- BaSiO3 [R-3m], -3% uniaxial strain along [1-100]: DFT (r2SCAN) static ε_r 24; vs measured: unstrained BaSiO3 (P212121): static permittivity 11.1 (polycrystal, 92.4% dense, Hakki-Coleman resonator)
- ordered CsMgAuSe₁.₅S₀.₅ [Cm, #8]: DFT (r2SCAN) static ε_r 9
- Cd1 Na1 O4 P1 [I4̄, #82], +3% isotropic strain within the (100) plane: DFT-PBEsol static ε_r 6
- moissanite-6H (SiC), +0.5% isotropic strain within the (101̄0) plane: DFT-PBEsol static ε_r 11; vs measured: unstrained SiC (6H, P63mc): static permittivity 9.66 (300 K)
- Al2 Ga1 N3 [R3, #146]: DFT (r2SCAN) static ε_r 9
- ordered Sc₀.₆Al₀.₄N [Immm, #71]: DFT-PBEsol (remark: doubtful) static ε_r 54
- SiGe3O8 [P-4]: DFT-PBEsol static ε_r 5
- Mg1 O6 Zn5 [P3̄m1, #164], pressurized to 12 GPa: DFT (r2SCAN) static ε_r 16
- Cd2 O8 Sn3 [C2/m, #12], pressurized to 1.5 GPa: DFT-PBEsol (remark: doubtful) static ε_r 11
- Al3BN4 [P-43m], +0.5% biaxial strain in the (110) plane: DFT-PBEsol static ε_r 10
- Ge1 Mg3 Se4 [I4̄2m, #121], using the Mg₃SnSe₄ cell parameters: DFT-PBEsol static ε_r 10
- BaSnWO6 [P312]: DFT (r2SCAN) static ε_r 15